DFT (r2SCAN) gives Heusler ScAg2In (remark: doubtful) a DOS within ~0.4 eV of EF of 0.431 states/eV per atom.
DFT-LDA predicts that a neutral platinum vacancy (V_Pt) in PtPd4Se8 (platinum palladium selenide) in R-3m (vs. pure elements, 52 atoms/cell) (remark: doubtful: it includes the strain energy of another functional's geometry) has an E_f of 0.0 eV.
DFT (r2SCAN) gives PdSnS (palladium tin sulfide) in P2_13 a unit-cell parameter a of 6.174 angstrom, a density of 7.258 g/cm³, a mean NN distance of 2.514 angstrom and a smallest interatomic separation of 2.505 angstrom.
DFT-LDA predicts that the (11-20) surface of MgCuS2 in P3m1 (7.6 Å film) has a calculated band gap Eg of 0.0 eV.
hybrid DFT (HSE06) gives a copper-for-aluminum substitution (Cu_Al) in beta-silver aluminium oxide (substituted fraction x = 1/8) a calculated widest DOS gap near the Fermi level EF of 1.468 eV, a calculated energy separation between the highest filled and lowest empty states of 1.468 eV, a net spin magnetic moment per cell of 2 Bohr magnetons and a maximum local spin moment of 1.036 Bohr magnetons. When undoped AgAlO2 (Pna21) is measured, the band gap is 2.95 eV (powder).
DFT (PBEsol) predicts that an antimony-for-selenium substitution (Sb_Se) (next to 2 Cd and 2 Mg) in MgCd2SeTe2 in P1 (substituted fraction x = 1/6) has a substitution energy E_sub of 2.4 eV.
DFT (PBEsol) predicts that the (100) face of WRhPt intermetallic in I4mm (slab thickness = 5.5 Å) has a surface energy σ of 2.9 J/m².
DFT (PBEsol) predicts that Ti3SnO8 in Immm has an average electron effective mass of 0.79 m_0.
hybrid DFT (HSE06) predicts that a nickel-for-silicon substitution (Ni_Si) (site 5 of 5) in carborundum (SiC) in P3m1 (substituted fraction x = 1/35) has a calculated energy separation between the highest filled and lowest empty states of 0.000 eV, a net spin magnetic moment per cell of 2 Bohr magnetons and a maximum local spin moment of 1.342 Bohr magnetons.
MACE-MPA-0 (machine-learned potential) predicts that YScGa2O6 (yttrium scandium gallium oxide) in P-3 has a G_Hill of 77.80 GPa, an E_VRH of 201.6 GPa, a maximum zone-centre vibrational frequency of the computational cell of 667.8 1/cm, a ΔH_mix relative to YGaO3 (P63cm) and ScGaO3 (P63cm) of -2.492 meV atom⁻¹, a Poisson's ratio νH in the Hill approximation of 0.295 and a longitudinal sound velocity vl (polycrystalline) of 7.231 km s⁻¹.
MACE-MPA-0 (machine-learned potential) gives Sn substituting for Hf in Y2HfN3 in P-3m1 (1 in 4) a substitution energy E_sub of 5.7 eV.
DFT (r2SCAN) predicts that Ba2Au4In3Sb (barium gold indium antimonide) in C222 has a unit-cell parameter a of 6.978 angstrom, a cell parameter along the b axis of 6.998 angstrom and a lattice parameter c of 10.91 angstrom.
hybrid DFT (HSE06) gives the (001) face of HfIn2 intermetallic in I4_1/amd (slab thickness = 6.7 Å) a DOS within ~0.2 eV of EF of 0.428 states/eV per atom.
HSE06+D3 predicts that W2Mo2S2Te5Se in Cm has a calculated band gap Eg of 1.3 eV.
DFT (r2SCAN) predicts that a neutral platinum-on-tantalum antisite defect (Pt_Ta) in TaRuPtPd intermetallic in Pmmm (simulation box of 32 atoms) has a DOS within ~0.4 eV of EF of 0.779 states/eV per atom.
DFT (r2SCAN) predicts that a vanadium-for-titanium substitution in a sheet of titanium(II) bromide (TiBr2) (12.5% V-doped) has an E_vac − EF of 4.2 eV.
MACE-MPA-0 (machine-learned potential) predicts that a neutral barium vacancy (V_Ba) (site 1 of 2) in Ba3CaSn2O9 (barium calcium tin oxide) in P-3m1 (vs. pure elements, 30 atoms/cell) has an E_f of 8.4 eV.
LDA+U gives a neutral Co-on-In antisite in InCoF6 in R-3 (32-atom cell) (remark: doubtful: the cells may differ in a second way, such as a distortion that only some of them made, so their differences needn't come from the stated change) a DOS within ~0.4 eV of EF of 0.180 states/eV per atom.
vdW-DF predicts that a niobium-for-molybdenum substitution (Nb_Mo) (next to 4 S and 2 Se) in MoVS3Se in P1 (substituted fraction x = 1/4) (remark: doubtful: it includes the strain energy of another functional's geometry) has a substitution energy E_sub of -0.8 eV.
PBEsol+D3(BJ) gives neutral hydrogen at an interstitial site (H_i) in Rb3AuI2 (rubidium gold iodide) in I4/mmm (simulation box of 30 atoms) a net spin magnetic moment per cell of 1 Bohr magnetons and a maximum local spin moment of 0.499 Bohr magnetons.
MACE-MPA-0 (machine-learned potential) predicts that a gallium-for-cobalt substitution (Ga_Co) (next to 7 Co, 6 Ge and 1 Ni) in Co5Ni2Ge4 (cobalt nickel germanide) in P3m1 (substituted fraction x = 1/15) has a substitution energy E_sub of 0.1 eV.
hybrid DFT (HSE06) predicts that a neutral Mg vacancy in MgRh2Pt in P4/mmm (32-atom cell) has a DOS within ~0.4 eV of EF of 0.530 states/eV per atom.
DFT (r2SCAN) gives Ca5AuZn4 intermetallic in P4/mmm a ΔHf of -0.3 eV atom⁻¹.
DFT (r2SCAN) gives a neutral oxygen vacancy (V_O) (site 2 of 3) in a sheet of arsenious oxide (As2O3) (simulation box of 20 atoms) a calculated widest DOS gap near the Fermi level EF of 2.983 eV and a calculated energy separation between the highest filled and lowest empty states of 2.983 eV.
DFT (PBEsol) predicts that the (101) face of V2MnRu3 intermetallic in P4/mmm (slab thickness = 11.3 Å) (remark: not the ground state) has a DOS within ~0.2 eV of EF of 0.892 states/eV per atom, an electron spin polarization in an energy window around EF of 3.56 % and a maximum local spin moment of 3.633 Bohr magnetons.
r2SCAN+rVV10 predicts that a neutral Y vacancy in YFeC in P42/mmc (24-atom cell, from the pure elements) has an E_f of 5.9 eV.
hybrid DFT (HSE06) gives the (010) face of CaPb2Te3 (calcium lead telluride) in Immm (slab thickness = 6.4 Å) a calculated band gap Eg of 1.9 eV.
rVV10 gives a 2D sheet of Ni5GaSe2 (nickel gallium selenide) in I4/mmm (1 monolayer) a ΔHf of -0.2 eV atom⁻¹.
DFT (PBEsol) gives the (100) surface of Mg4RhCu in I422 (12.6 Å film) a DOS within ~0.2 eV of EF of 0.446 states/eV per atom.
AM05 predicts that a neutral Au vacancy in YAuGa6 in P4/mmm (32-atom cell, from the pure elements) (remark: doubtful: it includes the strain energy of another functional's geometry) has an E_f of 0.7 eV.
MGGAC gives a neutral magnesium vacancy (V_Mg) in Mg2Pt3Pd8 intermetallic in P-1 (simulation box of 26 atoms) a DOS within ~0.4 eV of EF of 1.112 states/eV per atom.
N12 predicts that YAlGeO5 in Pbam (remark: doubtful: it includes the strain energy of another functional's geometry) has a ΔHf of -2.8 eV atom⁻¹.